Computed values

| Compound | Space group | System | Functional | Mean atomic volume [Å^3/atom] | experimental value |
|---|---|---|---|---|---|
| RbPbSbBr6 | No. 149 | - | DFT-HSE06 | 42.1 | - |
| GeSiC2 | No. 187 | - | r2SCAN+D3(BJ) | 15.0 | - |
| Cd3Mg3S5Te | No. 156 | - | DFT-PBEsol | 25.0 | - |
| CaGa2Te4 | Cccm | - | PET-OMat-S (machine-learned potential) | 32.3 | - |
| wurtzite cadmium selenide | - | pressurized to 6 GPa | r2SCAN+D4 | 26.2 | CdSe (P63mc) at ambient pressure: volume 28.05 Å³/atom (diffraction) |
| BaSeSO6 | R3 | - | r2SCAN+D3(BJ) | 22.0 | - |
| brownmillerite Sr2In2O5 | No. 46 | - | MACE-MPA-0 (machine-learned potential) | 16.2 | volume 15.46 Å³/atom (diffraction) |
| Nb3B4 | No. 71 | - | r2SCAN+SOC | 10.5 | volume 10.97 Å³/atom (diffraction) |
| Mg2AuGaS4 | No. 121 | - | r2SCAN+rVV10+SOC | 21.6 | - |
| Cd2ZnSe3 | No. 119 | - | Stillinger-Weber (force field) | 25.9 | - |
| Ca3SSe2 | No. 71 | - | r2SCAN-L | 24.8 | - |
| Y2Se2Te | No. 71 | - | vdW-DF-C09 | 30.8 | - |
| delafossite silver aluminum oxide | No. 166 | -1% (0001) biaxial strain | DFT-r2SCAN | 10.8 | unstrained AgAlO2 (P63/mmc): volume 11.09 Å³/atom (diffraction) |
| CuPt4 | No. 87 | -1.6% (001) biaxial strain | DFT-PBEsol | 14.3 | - |
| MgInAlS4 | No. 82 | - | DFT-PBEsol | 23.5 | - |
| LiBaSF | No. 129 | - | DFT-r2SCAN | 19.9 | - |